DFT results

With r²SCAN, we obtain for MgLa₂ (space group No. 123) an atomic volume of 33.6 Å3/atom. With rVV10, we obtain for ordered Hf₀.₅Zr₀.₅Se₁.₅Te₀.₅ (space group No. 156) a lowest optical phonon frequency at Γ (imaginary shown as negative) of 23.04 cm-1. In experiments on GaS (3-layer polytype, R-3m), the band gap is 2.55 eV (film, room-temperature photoluminescence). Calculations on GaS (space group No. 166) (uniaxial strain ∥ [0001]: -0.5%) with TPSSh yield a computed E_g (direct) of 2.408 eV. With PBEsol, we obtain for Ca₄BiTe₂Br (space group No. 139) an ω_max(Γ) of the simulation cell of 182.7 cm-1. With PBEsol, we obtain for Al5As3Sb2 (space group R3m) (remark: without LO-TO splitting) a top zone-centre optical mode of 371 cm-1. Calculations on La₂AgCd₃ (space group No. 187) with PBEsol yield a Θ_D (elastic) of 211.8 K. Calculations on HfZrPtS₆ (space group No. 156) (under biaxial strain of +2.25% in the (0001) plane) with HSE06+D3(BJ) (remark: without LO-TO splitting) yield a top zone-centre optical mode of 359 cm-1. With PBEsol, we obtain for Cu3VS3Se (space group R3m) a computed energy gap of 0.96 eV.